First-principles data

| Formula | Space group | Case | measured | Functional | Remark | Result |
|---|---|---|---|---|---|---|
| SrRuO3 | P21/m | - | SrRuO3 (Pnma): volume = 12.08 Å³/atom (diffraction) | HSEsol | - | volume per atom 12 Å3/atom |
| Ir1 Sc1 Si2 Ti1 | C2/m | - | - | DFT-LDA | - | theoretical bandgap energy 0.0 eV |
| Be1 Hg3 S4 | P4̄3m | - | - | HSE | - | lattice constant a 5.645 angstrom; crystal density 6.821 g/cc; average nearest-neighbor distance 2.300 angstrom; minimum first-shell coordination distance d_min of Be 2.144 angstrom; longest Be–neighbour distance in the first coordination sphere 2.144 angstrom |
| Pb3HgTe4 | P4/mmm | - | - | r²SCAN | - | ΔH_f -0.4 eV atom⁻¹ |
| Co4 Hf5 Mo1 | P4/mmm | [100]–[001] shear strain: +4.5% | - | DFT-LDA | - | average DOS within approximately ±0.2 eV of the Fermi level 1.016 states/eV per atom; spin polarisation of the electronic states near the Fermi level -0.99 %; largest on-site spin moment 0.431 Bohr magnetons |
| Li2Ba2SbBi | P-6m2 | - | - | r²SCAN | - | effective mass of electrons 0.37 m_0 |
| RbBe4As3 | P4/mmm | - | - | HSE | - | theoretical bandgap energy 1.1 eV |
| Fe1 Ni2 Pd1 Pt4 | Pm | same cell size and shape as FeCo₄Ni₂Pd | - | MGGAC | - | net magnetic moment μ 0.7 μ_B/atom |
| Ga1 Sb1 Sc2 | Cmcm | ε_[001] = -3.6%, uniaxial | - | r²SCAN | doubtful: the k-mesh, or the interpolation on it, may be too coarse | minimum first-shell coordination distance d_min of Sc 2.849 angstrom |
| KFeO3 | R-3 | - | - | HSE | - | ΔH_f -1.1 eV atom⁻¹ |
| Co2 Fe4 Pd1 | I4mm | - | - | r²SCAN | - | net magnetic moment μ 2.2 μ_B/atom |
| ilmenite-type LiNbO3 | R-3 | +2.25% uniaxial strain along [1-100], other dimensions held | - | mBEEF | doubtful | directional harmonic mean hole mass ⟨1/m_h*⟩⁻¹ 1.919 m_0 |
| Co1 Cu1 Ti4 | P4/mmm | biaxial ε_∥ = -0.5%, (110) plane | - | SCAN+rVV10 | - | net magnetic moment μ 0.1 μ_B/atom |
| C1 N3 Nb3 Ti1 | P3m1 | biaxial ε_∥ = -0.8%, (0001) plane | - | OFR2 | - | volume per atom 11 Å3/atom |
| Cd1 Hg1 S4 Zn2 | I4̄2m | same cell size and shape as MgHgZn₂S₄ | - | DSH | - | theoretical bandgap energy 2.4 eV |
| Ag1 Bi1 Zn1 | C2/m | - | - | HSE | - | theoretical bandgap energy 0.0 eV |
| PtAgCuAl5 | P3m1 | - | - | MACE-MPA-0 (machine-learned potential) | - | volume per atom 16 Å3/atom |
| Mo1 O9 Pb3 Y2 | P3̄m1 | - | - | revTPSS | - | directional harmonic mean hole mass ⟨1/m_h*⟩⁻¹ 1.781 m_0 |
| baddeleyite-type TiO₂ | P2₁/c | - | TiO2 (anatase, I41/amd): smallest direct gap = 3.5 eV | DD-RSH-CAM | - | theoretical minimum direct band gap 4.854 eV |
| In2AlSb3 | I4/mmm | +1.5% uniaxial strain along [110] | - | r²SCAN | - | average DOS within approximately ±0.2 eV of the Fermi level 0.569 states/eV per atom; E_strain 1.554 meV atom⁻¹; σ (uniaxial, tension positive) 1.309 GPa |
| Ge2 Mo1 V2 | P4/mbm | biaxial ε_∥ = +1%, (110) plane | - | r²SCAN | - | average DOS within approximately ±0.2 eV of the Fermi level 0.807 states/eV per atom; E_strain 2.735 meV atom⁻¹; half-trace of the in-plane stress tensor (compression negative) 3.046 GPa |
| SrYKSe3 | Cmcm | - | - | HSE | doubtful: it includes the strain energy of another functional's geometry | ΔH_f -1.8 eV atom⁻¹ |
| CrB-type NiB | - | - | - | PBEsol+DMFT | - | largest local d moment surviving at long times in the paramagnet 0.025 Bohr magnetons; largest instantaneous d-electron local moment 1.054 Bohr magnetons; m*/m_band 1.165 |
| Ag2 Cl4 Cu1 Li1 | Amm2 | - | - | DFT-LDA | - | volume per atom 21 Å3/atom |